Q: What does r2SCAN meta-GGA give for tin antimonide [R3̄m, #166]?
A: The V/N is 29.1 Å³/atom.
Measurements on SnSb (Fm-3m) find a volume of 28.79 Å³/atom (diffraction).